How well do first-principles methods describe monoclinic Cu2GeS3?

Lattice thermal conductivity at 300 K: calculated: Boltzmann equation in the hybrid HSE06, by the Boltzmann equation in HSE06 3.88 W/(m K); r2SCAN 6 W/(m K); Boltzmann equation in r2SCAN 6.01 W/(m K) | expt.: 1.2 W/(m K) (thermal conductivity, polycrystal, 298 K)
Band gap: calculated: HISS 2.02 eV; DD-r2SCANH with spin-orbit coupling 0.95 eV; PBEsol 0.17 eV; PBE+D3 0.15 eV; LAK, on the r2SCAN structure 0.63 eV; r2SCAN+D3 0.50 eV; HLE16 0.80 eV; GW (G0W0 from HSE06) 0.93 eV; PBE0 1.88 eV; PBE 0.09 eV; HSE06 1.24 eV; SCAN 0.29 eV; HSE12s 1.41 eV; HSEsol 1.38 eV | expt.: 1.59 eV (exciton photoluminescence); 1.65 eV (powder, 295 K, quantum-efficiency edge)
Density: calculated: HSE06+D3 4.59 g/cm³; HSE06 4.39 g/cm³; PBEsol 4.564 g/cm³; HSEsol 4.56 g/cm³; r2SCAN 4.48 g/cm³; PBE 4.335 g/cm³; r2SCAN+rVV10 4.54 g/cm³; r2SCANh 4.48 g/cm³ | expt.: 4.413 g/cm³ (monoclinic, calculated from X-ray cell); 4.36 g/cm³